Formula & Symmetry & System & Functional & Result & expt. \\
\hline
orthorhombic Na3InP2 & #72 & under biaxial strain of -1% in the (001) plane & WC & V/N 24.3 Å³ per atom & unstrained Na3InP2 (P21/c): volume 22.15 Å³/atom (diffraction) \\
triclinic MnCr2Te4 & #2 & - & HSE06 & largest on-site spin moment 4.571 μB & - \\
cubic ScTiMo4 & #216 & with the lattice vectors of ScHfMo4 & r2SCAN & room-temperature resistivity 20.5 μΩ cm & - \\
quartz (silicon dioxide) & #154 & [1-100]–[0001] shear strain: +6.75% & HSE06 & calculated E_gap 7.54 eV & unstrained SiO2 (α-quartz, P3121): band gap 8.9 eV \\
tetragonal KSr2AsO & #123 & - & r2SCAN & formation energy per atom -1.69 eV atom⁻¹ & - \\
orthorhombic InGaS3 & #36 & under biaxial strain of -0.75% in the (010) plane & r²SCAN+D3(BJ) & lowest zone-center optical phonon frequency (negative if imaginary) 42.39 1/cm & - \\
MgZnSi & F-43m & - & r2SCAN & V/N 17.6 Å³ per atom & - \\
tetragonal HfTaAg & #129 & - & AM05 & V/N 18.3 Å³ per atom & - \\
Li4CdN2 & R-3m & - & PBEsol & C13 27.77 GPa; C33 220.1 GPa; C44 34.16 GPa; polycrystalline Poisson's ratio ν (Hill average) 0.232; polycrystalline longitudinal sound velocity 5.864 km/s; aggregate shear-wave velocity VS 3.466 km/s & - \\
Y6WO12 & R-3 & - & r²SCAN+rVV10 & V/N 13.4 Å³ per atom & volume 13.45 Å³/atom (diffraction) \\
orthorhombic strontium scandate & #40 & - & rigid-ion Morse (force field) & V/N 18.3 Å³ per atom & - \\
cubic TiMnRhSi & #216 & - & SCAN & reciprocal of the direction-averaged inverse hole effective mass 0.447 m_0 & - \\
cubic ordered Mg0.5Cd0.5Cu & #225 & - & r2SCAN & total EPC strength λ 0.293; 300 K electron mean free path 19.73 nm & - \\
monoclinic ZnAlSiN3 & #4 & - & HSE06 & lowest zone-center optical phonon frequency (negative if imaginary) 157.6 1/cm & - \\
orthorhombic GaAl3P3N & #38 & - & PBEsol & V/N 17.7 Å³ per atom & - \\
rhombohedral Li4PbSb2 & #166 & - & r2SCAN & electron effective mass m* 0.22 m_0 & - \\